According to DD-PBE0, β-GaS (under an applied pressure of 1 GPa) has a calculated band gap of 2.45 eV. As measured, GaS (beta polytype, hexagonal, P63/mmc) at ambient pressure has a band gap of 2.53 eV (300 K, photomodulated reflectance).